Simulation summary

Sr3Ru2O5Br2 (I4/mmm), +1.5% biaxial strain in the (001) plane by PBE => density of states N(E) averaged over approximately E_F ± 0.4 eV 0.632 states/eV per atom
Hg2ZnTe3 (I-4m2, tetragonal) by Stillinger-Weber (force field) => average volume per atom 32 Å³/atom
ordered MgSe0.5S0.5 (P-4m2, tetragonal) by PBEsol => incompressibility 53 GPa
NiW2 (Fm-3m, cubic) by EAM (force field) (remark: without LO-TO splitting) => highest optical phonon frequency at Γ 250 cm^-1
P2TeO8 (C2/m, monoclinic) by MACE-MPA-0+D3(BJ) (machine-learned potential) => formation enthalpy -1.7 eV per atom
Zn2GeSiN4 (Pc) by mBJ => CBM effective mass 0.30 m_0
CdHgV2O7 (C2, monoclinic) by AM05 => directionally averaged hole effective mass (harmonic mean) 1.730 m_0
KLaTi2O6 (P4/mmm), +2% biaxial strain in the (001) plane, other dimensions held by LDA => average distance from each atom to its closest neighbor 2.097 Å, minimum first-shell coordination distance d_min of La 2.647 Å, maximum distance from La to its first-shell neighbors 2.778 Å
ordered WSi1.5Ge0.5 (Amm2, orthorhombic), (001) plane strained biaxially by +2.4% by PBEsol => average volume per atom 14 Å³/atom
CuPt-ordered In0.5Ga0.5P by HSE06@PBE => calculated minimum direct band gap 1.235 eV [measured: band gap 1.85 eV (CuPt-ordered, 298 K, ordered alloy, smallest gap observed)]
CaCO3 (R-3c, rhombohedral), under 5 GPa pressure by MACE-MPA-0 (machine-learned potential) => lowest optical phonon frequency at Γ (imaginary shown as negative) 92.34 cm^-1
Ti4N4SO (Cm, monoclinic), [001]–[010] shear strain: +2.25% by PBE => CBM effective mass 1.03 m_0
Y3Sc2AlN6 (Cm, monoclinic) by r2SCAN => average volume per atom 13 Å³/atom
MoPt2Si3 (Pmc21), +1% biaxial strain in the (001) plane by PBEsol => lattice parameter a 3.523 Å, lattice parameter b 9.236 Å, cell parameter along the c axis 5.432 Å, theoretical density 10.72 g/cm3, average distance from each atom to its closest neighbor 2.441 Å, minimum first-shell coordination distance d_min of Mo 2.535 Å [measured: MoPt2Si3 (Pmc21): a = 3.484, b = 9.151, c = 5.482 Å (293 K, diffraction, on the paper's own axes)]
LuY2Fe3Ge6 (Cmmm, orthorhombic) by PBE => average volume per atom 17 Å³/atom
L12 Ni3Pt (Pm-3m, cubic) by PBE => formation enthalpy -0.1 eV per atom
InGaSbAs (R3m, rhombohedral) by WC => N(E_F) 0.097 states/eV per atom
SrLaZnTaO6 (F-43m, cubic) by PBE => lattice parameter a 8.074 Å, theoretical density 7.179 g/cm3, average distance from each atom to its closest neighbor 2.161 Å
cuprite Cu2O, under 6 GPa pressure by SevenNet-l3i5 (machine-learned potential) => average volume per atom 12 Å³/atom [measured: Cu2O (Pn-3m) at ambient pressure: volume 12.96 Å³/atom (diffraction)]
MgCd2ZnS4 (Pmmm) by HSE06 => calculated electronic band gap 1.3 eV
VNiSi (F-43m, cubic), cell parameters taken from TaNiSi by PBEsol => single-crystal elastic constant C12 81.28 GPa, single-crystal elastic constant C44 77.38 GPa, highest spin magnetic moment among all atomic sites 0.801 μB, Voigt-Reuss-Hill Poisson ratio ν_VRH 0.263, isotropic aggregate V_P 6.174 km/s, shear sound speed (polycrystalline) 3.501 km/s
Ru3Co2Ni3 (P-4m2, tetragonal), cell parameters taken from Fe3Co2Ni3 by PBEsol => net magnetization 0.3 μB per atom
ordered In0.25Ga0.75Te (P3m1, trigonal) by LDA => formation enthalpy -0.3 eV per atom
InCl3, two-dimensional structure by PET-OMAD-S (machine-learned potential) => lowest optical phonon frequency at Γ (imaginary shown as negative) 64.93 cm^-1
beta-Sn3N4 (P63/m) by PBE (remark: doubtful) => G_VRH 34.80 GPa, E_VRH 94.16 GPa, single-crystal elastic constant C11 142.4 GPa, single-crystal elastic constant C12 96.00 GPa, single-crystal elastic constant C13 62.83 GPa, single-crystal elastic constant C33 240.8 GPa [measured: Sn3N4 (γ, spinel, Fd-3m): shear modulus 64 GPa (nanoindentation)]
1T-TaSe2, (0001) plane strained biaxially by -3% by PBE+D3(BJ) => lowest optical phonon frequency at Γ (imaginary shown as negative) 157.2 cm^-1
ordered Zr0.25Ti0.75O2 (C222, orthorhombic), -0.8% [001] uniaxial strain by PET-OMat-S (machine-learned potential) => E_strain 0.327 meV atom⁻¹, uniaxial stress (tension positive) -1.087 GPa
orthorhombic MgSiN2 (Pna21, orthorhombic), [001]–[010] shear strain: +2.4% by WC => calculated minimum direct band gap 4.566 eV [measured: MgSiN2 (Pna21): smallest direct gap 6.35 eV (film, optical transmittance)]
MnRhSb6 (C2/m, monoclinic) by LDA => density of states N(E) averaged over approximately E_F ± 0.4 eV 0.476 states/eV per atom, spin polarisation near the Fermi level -73.43 %, highest spin magnetic moment among all atomic sites 2.001 μB
LiCuTi4S8 (F-43m), +2% uniaxial strain along [111] by PET-OMAD-S (machine-learned potential) => average volume per atom 18 Å³/atom
rhombohedral BiFeO3 (R3c, rhombohedral) by mBJ => highest spin magnetic moment among all atomic sites 3.993 μB [measured: ordered moment 4.11 μB (rhombohedrally distorted perovskite, single crystal, for Fe)]
AlOCl (Pmmn) by PBE+D3(BJ) => lattice parameter a 3.149 Å, lattice parameter b 3.635 Å, cell parameter along the c axis 7.825 Å, theoretical density 2.908 g/cm3, average distance from each atom to its closest neighbor 2.013 Å, minimum first-shell coordination distance d_min of O 1.869 Å [measured: a = 3.61, b = 3.62, c = 7.67 Å (diffraction, on the paper's own axes), density 2.6 g/cm³ (powder, X-ray density, X-ray diffraction)]